AlPN2, germanium on the aluminum site in a sheet, with 25% germanium by DFT-PBEsol (remark: doubtful) => work function 4.12 eV
Mg2AgCuAs2 [P-4m2, #115], lead on the arsenic site, 1-in-8 replacement by PET-OMat-S (machine-learned potential) => substitution energy 1.32 eV
Ge2SbGaTe5 [P3m1, #156], neutral germanium on the tellurium site (next to 3 Sb), 36 atoms per supercell by rev-vdW-DF2 => mean outward shift of the defect site's first shell of neighbours -0.280 Å, largest shift of a host atom 0.302 Å
Al2Cl5F, two-dimensional (2D) nanosheet by DFT (LDA) (remark: doubtful: the cell and its end members may not have kept one structure) => energy of mixing from AlCl3 and AlF3 as such sheets 17.25 meV/atom
FeAl [Pm-3m], (110) surface, 4.0 Å film by PW91 => density of states within about 0.2 eV of the Fermi level 1.017 states/eV per atom, spin polarisation near the Fermi level -49.74 %, largest spin moment on one atom 2.002 μB
RbLi4La(11-20) surface [P6/mmm, #191], d_slab = 7.8 Å by PET-OMat-S (machine-learned potential) => surface energy 0.24 J/m2
CaMg9FeCo [P-6m2, #187] by DFT-PBEsol (remark: doubtful: the cell and its end members may not have kept one structure) => energy of mixing from CaMg9Co2 and CaMg9Fe2 in the P6/mmm structure 6.896 meV/atom
HfWO4(001) surface [P21, #4], d_slab = 10.3 Å by SevenNet-0 (machine-learned potential) => surface energy 1.63 J/m2
zinc-blende AlP [F-43m], (110) surface, 3.9 Å film by HSEsol => theoretical smallest direct gap 3.195 eV [expt.: bulk AlP (cubic, F-43m): smallest direct gap 3.6 eV (4.2 K, at Γ point)]
Ga4TeSe2S [P3m1, #156], antimony on the tellurium site, 1-in-4 replacement by PBE+D3(BJ) (remark: doubtful: the moment doesn't fit the electron count, so bands are partly filled on this k-mesh) => theoretical gap between filled and empty levels 0.000 eV
monoclinic ZrO2(010) surface, d_slab = 5.2 Å by SevenNet-l3i5 (machine-learned potential) => surface energy 1.97 J/m2 [expt.: ZrO2 (monoclinic, P21/c): mean surface energy 1.9 J/m² (surface enthalpy, derived from calorimetric data)]
CdMnSe2 [R3m], (11-20) surface, 6.4 Å film by DFT-PBEsol => largest spin moment on one atom 4.251 μB
FeNiB2(010) surface [Pmc21, #26], d_slab = 11.8 Å by DFT-PBE (remark: doubtful) => work function 5.10 eV
Be3CdO4 [Pm, #6], indium on the cadmium site, 1-in-4 replacement by MACE-MPA-0+D3(BJ) (machine-learned potential) => substitution energy -0.38 eV
SrAu2O4 [I41/a, #88], neutral native gold interstitial, 28 atoms per supercell by optB88-vdW (remark: doubtful: the moment doesn't fit the electron count, so bands are partly filled on this k-mesh) => theoretical widest gap near the Fermi level 1.299 eV, theoretical gap between filled and empty levels 0.000 eV
WVN2(10-10) surface [P-3m1, #164], d_slab = 7.3 Å by DFT-PBE => surface energy 2.16 J/m2
oP10-FeB4(010) surface, d_slab = 10.5 Å by DFT-PBE => density of states within about 0.2 eV of the Fermi level 0.259 states/eV per atom
ordered Si0.5Ge0.5 [Pmma, #51], neutral native silicon interstitial, 32 atoms per supercell by vdW-DF-cx => theoretical gap between filled and empty levels 0.000 eV
CdTeMoO6 [P-421m, #113], two-dimensional (2D) nanosheet, 2-layer by PBE+D3(BJ) => ionization potential 8.04 eV
Ba4Ti2PtO10 [Cmce, #64], neutral lithium interstitial, 34 atoms per supercell by DFT-HSE06 => theoretical gap between filled and empty levels 2.096 eV, net spin moment of the cell 1 μB, largest spin moment on one atom 0.575 μB
AgCuIn4, thin (100)-oriented layer, thickness: approx. 10 Å by DFT-r2SCAN => work function 4.07 eV
monoclinic TiO by DFT-PBEsol => density of states within about 0.2 eV of the Fermi level 0.392 states/eV per atom
MgHgZnTe3(11-20) surface [P3m1, #156], d_slab = 4.5 Å by PBE+D3 (remark: doubtful: it includes the strain energy of another functional's geometry) => surface energy 0.31 J/m2
monoclinic GaAlO3 [C2/m], (001) surface, 11.0 Å film by HSE06@PBE => ionization potential 8.13 eV
Ti3VO8 [Cmmm, #65], neutral hydrogen interstitial, 24 atoms per supercell by DFT-PBEsol => density of states within about 0.4 eV of the Fermi level 0.311 states/eV per atom, net spin moment of the cell 3 μB, largest spin moment on one atom 0.910 μB
Ga6P5As [P3m1, #156], neutral hydrogen interstitial, 48-site supercell, all Δμ = 0 relative to the elemental phases by DFT-PBEsol => formation energy 1.84 eV
Cu2SeBr [R3m, #160], sulfur on the bromine site, 1-in-7 replacement by DFT-PBEsol => density of states within about 0.4 eV of the Fermi level 0.561 states/eV per atom
Ga2AlAs3(11-20) surface [P3m1, #156], d_slab = 10.1 Å by PBE+D3(BJ) => electron affinity 4.30 eV
Hf4CP4(100) surface [I4/mmm, #139], d_slab = 4.5 Å by DFT-PBEsol => electron affinity 3.75 eV
WO3 [R-3c, #167] by DFT-PBE => volume 14.0 Å³/atom [expt.: WO3 (P21/c): volume 13.24 Å³/atom (diffraction)]
Hf3Zr3C2N4 [Amm2] by DFT-PBEsol (remark: doubtful) => density of states within about 0.4 eV of the Fermi level 0.243 states/eV per atom
HfPtSe2Te2 [P3m1, #156] by r2SCAN+D3(BJ) => lattice constant a 3.859 Å, lattice constant c 12.15 Å